DFT results

r2SCAN predicts that HoNiSi2 (Cmcm) has a SC gap with 4f magnetism ignored of 0.045 meV, a London penetration length excluding 4f moments of 48 nm, a coherence length in the absence of 4f local moments of 2200 nm, a Sommerfeld constant γ including the electron-phonon factor (1 + λ) of 4.4 mJ/(K² mol of formula units), a density of states at the Fermi level for both spins of 0.34 per eV per atom and a plasma frequency ωp of 4.9 eV.

r2SCAN + spin-orbit coupling gives SrYAgSe2S (Cmcm) an intrinsic carrier concentration at 900 K of 1.2e+15 cm⁻³.

r2SCAN+rVV10 gives Cs2LiRuCl6 (P-3m1) (at 300 K) a third- to second-order force ratio F3/F2 in percent at classical thermal displacements of 23, a four-phonon share of heat-carrying phonon scattering in per cent of 12 and a coherence contribution to lattice thermal conductivity in percent of 13.

r2SCAN gives Sr2La2O5 (Cmce) a formation energy from the elements of -3.31 eV per atom.

r2SCAN predicts that CaIn2O4 (Pnma) has a mean on-site force constant Φii of Ca of 113 N/m, a mean on-site force constant Φii of In of 273 N/m and a mean on-site force constant Φii of O of 167 N/m.

r2SCAN+rVV10 and r2SCAN predicts that GeAs2 (Pbam) has an electron–LO-phonon coupling constant αe of 0.049, a binding energy of the electron polaron of 1.2 meV, an electron polaron effective mass of 0.20 m₀, a hole Fröhlich coupling constant of 0.074, a h⁺ polaron binding energy of 1.9 meV and a hole polaron effective mass of 0.44 m₀.

r2SCAN gives SrBe2N2 (I4/mcm) a volume of 11.8 Å³ per atom. Experiment gives SrBe2N2 (I4/mcm) a volume of 11.93 Å³/atom (diffraction).

r2SCAN predicts that MgZnSnO4 (Imma) has an ω_max of 695 cm-1, a highest long-wavelength LO phonon frequency ωLO of 695 cm-1, a mean vibrational frequency of 369 cm-1, a first-moment Debye temperature of 707 K, a widest phononic band gap of 0 cm-1 and a vibrational energy at 0 K of 68.5 meV atom⁻¹.

PBEsol+U gives CuRuF6 (P-1) (remark: without LO-TO splitting) a maximum zone-center phonon frequency (no LO-TO splitting) of 627 cm-1.

r2SCAN gives MgPtZn2 (I4/mmm) a ħω_max of 38 meV.

r2SCAN gives Ca4Bi2O9 (P-3c1) a F_vib(50 K) of 58 meV atom⁻¹, a F_vib(100 K) of 57 meV atom⁻¹, a F_vib(200 K) of 47 meV atom⁻¹, a F_vib(298 K) of 29 meV atom⁻¹, a F_vib(600 K) of -63 meV atom⁻¹ and a F_vib(1000 K) of -242 meV atom⁻¹.

r2SCAN gives Ag2AuF3 (C2/m) (remark: has imaginary modes; without LO-TO splitting) a maximum zone-center phonon frequency (no LO-TO splitting) of 374 cm-1.